Calculated properties

HSE06 hybrid DFT predicts that La2CuSbS5 in Ima2 has a calculated band gap of 2.36 eV. When it is measured, the band gap is 2.06 eV.
r2SCAN meta-GGA gives NbNiPt in P42nm a calculated band gap of 0.00 eV.
DD-r²SCANH with spin-orbit coupling predicts that Na3LiRe4O16 in P-1 has a calculated band gap of 8.51 eV.
r2SCAN meta-GGA predicts that NaSc2O2N in P-3m1 has a calculated band gap of 2.45 eV.
HSE06 hybrid DFT predicts that KAlH4 in I41/amd has a calculated band gap of 6.27 eV.
DD-RSH-CAM with spin-orbit coupling gives Rb2CuInCl6 in Fm-3m a calculated band gap of 2.99 eV.
HSE06 hybrid DFT predicts that Cs6In2Pb3Sn4 in P1 has a calculated band gap of 1.12 eV.
HSE06 hybrid DFT gives Li4V5O8(AsO4)3 in Pm a calculated band gap of 3.07 eV.
HSE06 hybrid DFT gives Ca3PCl3 in Pm-3m a calculated band gap of 2.78 eV.
r²SCAN+U gives Al3VO6 in R-3 a calculated band gap of 1.45 eV.
HSE06 hybrid DFT predicts that Pb2Bi4Sb2Te11 in R3m has a calculated band gap of 0.83 eV.
r2SCAN meta-GGA predicts that AgCo2CrS4 in C2/m has a calculated band gap of 0.60 eV.
r2SCAN meta-GGA gives Tl2Ra2O5 in Pbam a calculated band gap of 0.00 eV.
r²SCAN+U predicts that manganese bromide in C2/m has a calculated band gap of 3.50 eV. When MnBr2 (P-3m1) is measured, the band gap is 4.4 eV (film, 1 layer, 1.7 K, scanning tunnelling spectroscopy).
HSE06 hybrid DFT gives AgCu2I3 in Cmme a calculated band gap of 2.59 eV.
r2SCAN meta-GGA predicts that RbCrF6 in R-3 has a calculated band gap of 0.68 eV.
HSE06 hybrid DFT gives CaNb2O4 in Pc a calculated band gap of 2.16 eV.
HSE06 hybrid DFT gives Zn2GeS4 in I-42m a calculated band gap of 3.62 eV.
HSE06 hybrid DFT gives BaSr3CaO5 in I4mm a calculated band gap of 3.78 eV.
GGA-PBE predicts that Ta2Re in I4/mmm has a calculated band gap of 0.00 eV.
r2SCAN meta-GGA predicts that Lu2Hf2O7 in C2/m has a calculated band gap of 3.98 eV.
DD-r²SCANH with spin-orbit coupling predicts that Cs2HgZnF6 in R-3m has a calculated band gap of 6.86 eV.
HSE06 hybrid DFT predicts that Rb2SF6 in C2/m has a calculated band gap of 6.28 eV.
HSE06 hybrid DFT predicts that cubic perovskite CsYbF3 has a calculated band gap of 1.84 eV.
DD-r²SCANH predicts that cobalt phosphosulfide in Pca2_1 has a calculated band gap of 1.79 eV. Experiment gives CoPS (pyrite-type derivative, tetragonal) a band gap of 0.4 eV (298 K).
HSE06 hybrid DFT gives bismuth oxyselenide in I4/mmm a calculated band gap of 1.13 eV.
r²SCAN+rVV10 predicts that RbMn2SbTe in I4mm has a calculated band gap of 0.81 eV.
HSE06 hybrid DFT gives strontium nitride iodide in R-3m a calculated band gap of 2.79 eV.
GGA-PBE gives RbPF6 in R-3 a calculated band gap of 7.12 eV.
r2SCAN meta-GGA predicts that YTi3(BO3)4 in R32 has a calculated band gap of 0.71 eV.
HSE06 hybrid DFT gives MoO(OH) in P2_1 a calculated band gap of 2.56 eV.
r²SCAN+rVV10 predicts that Ba2HgAs2 in Cmce has a calculated band gap of 0.35 eV.